{"formula": "AgTlSe", "sg": "P6̄2m, No. 189", "xc": "r2SCAN+rVV10", "formation energy [eV per atom]": -0.2, "experimental value": "AgTlSe (phase not stated): formation enthalpy -75.8 kJ/mol, or -0.262 eV/atom (298 K, EMF)"}
{"formula": "CsFeO2", "sg": "I-42d", "case": "transition: Néel", "xc": "r2SCAN+U+rVV10 fit to orders, Monte Carlo", "Néel temperature by the fit to orders [K]": 856}
{"formula": "Co₃Fe₂Sc", "sg": "P4/mmm, No. 123", "xc": "r²SCAN", "formation energy [eV per atom]": -0.2}
{"formula": "strontium thioaluminate", "sg": "I4̄, No. 82", "xc": "HSE", "net magnetic moment [μB per atom]": 0.0}
{"formula": "Nb₃CaO₆", "sg": "Immm, No. 71", "xc": "GGA-PBEsol", "formation energy [eV per atom]": -2.7}
{"formula": "SbOF", "sg": "Cmcm", "xc": "GGA-PBE", "volume [Å³ per atom]": 20, "experimental value": "SbOF (Pnma): volume 16.62 Å³/atom (diffraction)"}
{"formula": "PtIr₃Si₄", "sg": "Pm, No. 6", "xc": "r²SCAN", "shear modulus [GPa]": 103, "Young's modulus [GPa]": 267}
{"formula": "WZrNa₂N₄", "sg": "I4̄, No. 82", "xc": "G0W0 from r2SCAN", "calculated excess of the least direct gap over the band gap by G0W0, before the exciton [eV]": 0.10}
{"formula": "BaCs₅As₂I", "sg": "Cccm, No. 66", "xc": "GGA-PBE", "volume [Å³ per atom]": 54}
{"formula": "Mg₁₇La₂", "sg": "R3̄m, No. 166", "xc": "r²SCAN", "calculated band gap [eV]": 0.0}
{"formula": "PdLuP", "sg": "Pnma, No. 62", "xc": "r²SCAN", "density [g/cm³]": 10.17, "energy above competing phases [meV/atom]": -4, "cohesive energy [eV/atom]": 5.28, "states at Fermi level [per eV per atom]": 0.03}
{"formula": "HfBiLuO₂", "sg": "I4mm, No. 107", "xc": "r²SCAN", "formation energy [eV per atom]": -2.6}